First-principles data

According to r²SCAN+U, CrWOF4 (P-1, No. 2) has a volume of 12.1 Å^3/atom. According to DFT-r2SCAN, K2MgCdF6 (P4/mmm, No. 123) has a volume of 14.7 Å^3/atom. At the r²SCAN+rVV10 level, CsBe4AsP2 (P4/mmm) shows a volume of 17.5 Å^3/atom. At the DFT-r2SCAN level, ScMgIn (Cmmm) shows a volume of 22.3 Å^3/atom. According to DFT-PBE, MnOBr (R-3) has a volume of 18.9 Å^3/atom. According to r²SCAN+rVV10, TlAuThTe3 (Cmcm, No. 63) has a volume of 32.0 Å^3/atom. At the r²SCAN+rVV10 level, stannite Cu2HgGeTe4 shows a volume of 28.2 Å^3/atom. At the DFT-r2SCAN level, Zr5Sn3S (P63/mcm) shows a volume of 21.1 Å^3/atom. At the DFT-r2SCAN level, Ti2Pd2In (P4/mbm, No. 127) shows a volume of 16.9 Å^3/atom. At the DFT-r2SCAN level, Li10Ca2O7 (P-3m1, No. 164) shows a volume of 9.3 Å^3/atom. At the DFT-r2SCAN level, La2Si2Te (P-6m2, No. 187) shows a volume of 26.7 Å^3/atom. At the DFT-r2SCAN level, Rb2Ga4O7 (P-1, No. 2) shows a volume of 16.1 Å^3/atom. According to r²SCAN+D4, PNH3F (P2_1/c, No. 14) has a volume of 11.0 Å^3/atom. According to DFT-r2SCAN, ThRu3B2 (P6/mmm) has a volume of 13.5 Å^3/atom. Experiment gives ThRu3B2 (P6/mmm) a volume of 13.54 Å³/atom (diffraction). According to DFT-r2SCAN, NaAg3Se2 (C2/m, No. 12) has a volume of 22.6 Å^3/atom. At the DFT-r2SCAN level, Eu2IrIn (Fm-3m, No. 225) shows a volume of 24.8 Å^3/atom. According to DFT-r2SCAN, Eu2ON (P4/mmm, No. 123) has a volume of 16.1 Å^3/atom. According to DFT-PBE, TlFeF4 (Ama2, No. 40) has a volume of 25.6 Å^3/atom. According to DFT-r2SCAN, CaV4O5 (I4/m, No. 87) has a volume of 10.5 Å^3/atom. According to DFT-r2SCAN, Th2Ni2In (P4/mbm) has a volume of 21.6 Å^3/atom. According to DFT-r2SCAN, BaSrS2 (R-3m, No. 166) has a volume of 30.3 Å^3/atom. According to DFT-HSE06, sodium hexafluoroindate (Fm-3m, No. 225) has a volume of 15.2 Å^3/atom. At the DFT-PBE level, IrPS (Pca2_1, No. 29) shows a volume of 15.4 Å^3/atom. At the r²SCAN+U level, KCr2OF5 (P4/mmm) shows a volume of 12.9 Å^3/atom.